First-principles data

Task: estimate the rev-vdW-DF2 result for Pb₂Sn₄Se₅Te (space group P3m1, #156) (remark: doubtful: the gap is so narrow that the bands may be inverted).
Answer: hole mass (harmonic mean over directions) 0.218 m_e

Task: estimate the r2SCAN meta-GGA result for MnRe3Ga4Si4 (space group I4mm).
Answer: volume 13.3 Å³ per atom

Q: What does vdW-DF3-opt1 give for BaWS₄ (space group I4₁/a, #88)?
A: The volume is 27.6 Å³ per atom.

Task: estimate the HSE06 hybrid DFT result for Ba₆InGaO₁₀ (space group I4̄2m, #121).
Answer: volume 17.7 Å³ per atom

Q: What does r²SCAN+D4+SOC give for BaZnIn₃ (space group I4̄m2, #119)?
A: The volume is 27.6 Å³ per atom.

Task: estimate the optB88-vdW result for Ca2BiI (space group R-3m).
Answer: formation energy -1.39 eV per atom

Task: estimate the r2SCAN meta-GGA result for Mg2ZnO3 (space group I4/mmm) (at 4 GPa).
Answer: mean lattice thermal conductivity at 300 K 25.38 W/(m K), lattice thermal conductivity across the c axis at 300 K 28.96 W/(m K) and mean lattice thermal conductivity at 300 K with a single isotope of each element 26.41 W/(m K)

Task: estimate the HSEsol result for Ti₂MoGe₂ (space group C2/m, #12).
Answer: volume 15.7 Å³ per atom

Task: estimate the SevenNet-l3i5 (machine-learned potential) result for HfTaNb₂C₄ (space group Cmmm, #65).
Answer: bulk modulus 293 GPa

Q: What does MACE-MPA-0+D3(BJ) (machine-learned potential) give for tetraarsenic triselenide (space group R3̄m, #166) (at 6 GPa)?
A: The lowest optical phonon at the zone centre (negative if imaginary) is 67.37 cm⁻¹.

Q: What does PBEsol+DMFT give for NbNi₂ (space group Fmmm, #69)?
A: The largest lasting moment of a d shell in the paramagnet is 0.056 μB, the largest instantaneous moment of a d shell is 1.746 μB and the mass enhancement of the quasiparticles is 1.244.

Task: estimate the HISS result for Pt (space group Fm-3m) (+1% uniaxial strain along [001]).
Answer: volume 15.0 Å³ per atom
In experiments on unstrained Pt (Fm-3m), the volume is 15.09 Å³/atom (diffraction).

Task: estimate the PET-MAD-S 1.6 (machine-learned potential) result for Ir4Sn3Pb5 (space group P-43m).
Answer: transverse speed of sound in a polycrystal 1.517 km/s and elastic Debye temperature 177.6 K

Q: What does MACE-MPA-0 (machine-learned potential) give for La₄Y₂O₉ (space group P3̄m1, #164)?
A: The formation energy is -3.59 eV per atom.

Q: What does DFT-LDA give for ScNi2Ga2 (space group I4/mmm)?
A: The density of states within about 0.2 eV of the Fermi level is 0.684 states/eV per atom.

Task: estimate the rev-vdW-DF2 result for AgHfZn₄ (space group P6/mmm, #191) (on the lattice of MgHfZn4).
Answer: density of states within about 0.2 eV of the Fermi level 0.394 states/eV per atom

Task: estimate the rSCAN result for BaNbRhAs₂ (space group I4̄m2, #119) (remark: doubtful: it includes the strain energy of another functional's geometry).
Answer: formation energy -0.92 eV per atom

Q: What does HSE06 hybrid DFT give for hcp Hf (space group P63/mmc) (remark: without LO-TO splitting)?
A: The highest zone-center phonon frequency is 97 cm⁻¹.

Q: What does PET-MAD-S 1.6 (machine-learned potential) give for RuCu₄ (space group I4/mmm, #139)?
A: The lowest optical phonon at the zone centre (negative if imaginary) is 102.1 cm⁻¹.

Q: What does HSE06 hybrid DFT give for Pb₂Cd₂S₃Te (space group Pm, #6) (+3% uniaxial strain along [010])?
A: The calculated smallest direct gap is 2.239 eV, the energy relative to the unstrained cell is 3.227 meV/atom and the uniaxial stress, positive in tension is 1.017 GPa.

Q: What does DFT (PBEsol) give for Al₄CN₂O (space group I4̄2m, #121) (at 3 GPa) (remark: without LO-TO splitting)?
A: The highest zone-center phonon frequency is 833 cm⁻¹.

Task: estimate the PBEsol+DMFT result for Ni₇Cu (space group Fm3̄m, #225).
Answer: largest lasting moment of a d shell in the paramagnet 0.325 μB, largest instantaneous moment of a d shell 1.032 μB and mass enhancement of the quasiparticles 2.283

Task: estimate the r2SCAN meta-GGA result for Fr₂CuAgTiSe₄ (space group C222, #21).
Answer: volume 30.4 Å³ per atom

Task: estimate the DFT (PBEsol) result for CsZnAs (space group P4/nmm, #129).
Answer: shear modulus (Hill average) 15.86 GPa, Young's modulus (Hill average) 37.75 GPa, elastic constant C11 56.16 GPa, elastic constant C12 9.71 GPa, elastic constant C13 11.58 GPa and elastic constant C33 21.64 GPa